DFT results

Crystal; Space group; System; measured; Theory; Volume [Å³ per atom]
SnSTe; R-3m; -; -; HSE06+D3(BJ); 25.4
tetragonal ThNBr; P4/nmm, no. 129; -1.5% biaxial strain parallel to (001); -; r²SCAN; 22.8
tetragonal InGa₂AlSb₄; I4̄, no. 82; uniaxial strain ε = +3% along [110]; -; PET-MAD-S 1.6 (machine-learned potential); 30.9
GaSn; P-6m2; -; -; PBEsol+D3(BJ); 21.5
cubic CaGeF₆; Fm3̄m, no. 225; at 4 GPa; -; r²SCAN; 15.7
tetragonal MnGaSi; I4/mmm, no. 139; +2% biaxial strain parallel to (001); -; GGA-PBEsol; 13.5
VHfNbC3; P-3m1; -; -; r2SCAN+SOC; 10.9
tetragonal Mg₂Cd₃S₅; I4̄m2, no. 119; -; -; OFR2; 23.8
tetragonal GaAl₂N₂Sb; I4̄m2, no. 119; -; -; LDA; 15.5
orthorhombic Li₂AgCl₃; Immm, no. 71; -; -; r²SCAN; 19.1
HfZr3Ag8; Immm; -; -; PET-OMAD-S (machine-learned potential); 18.2
trigonal In₅ScN₆; P31m, no. 157; -; -; HSE; 15.3
cubic BeTe; F4̄3m, no. 216; uniaxial strain ε = +0.75% along [001]; -; TM; 22.1
tetragonal B₂AsP; P4̄m2, no. 115; superlattice, 2/2 stacking; -; r²SCAN; 12.6
Sr3PbO4; Amm2; -; -; rVV10; 17.7
monoclinic Ag₂Ga₂SSe₃; C2, no. 5; +1.6% biaxial strain parallel to (001); -; SevenNet-0 (machine-learned potential); 25.2
monoclinic MgCdZn₂TeS₃; Cm, no. 8; -; -; LDA; 23.0
hexagonal Au₃Pd; P6₃/mmc, no. 194; -; -; r²SCAN; 16.9
Li2GeSe3; Imm2; -1% biaxial strain in the (001) plane; -; TM; 22.7
cubic Zr₂TiAl; Fm3̄m, no. 225; -; -; GGA-PBEsol; 19.2
cubic WN₂; Fd3̄m, no. 227; -; WN2 (R-3m): volume = 13.18 Å³/atom (diffraction); MS1; 25.9
orthorhombic CSi₁₁; Pmm2, no. 25; -; -; PET-OMAD-S (machine-learned potential); 18.1
CsAuZrF6; C2; -; -; GGA-PBEsol; 22.0
Cs2TiBr5I; I4mm; -1% biaxial strain in the (110) plane; -; r²SCAN; 36.6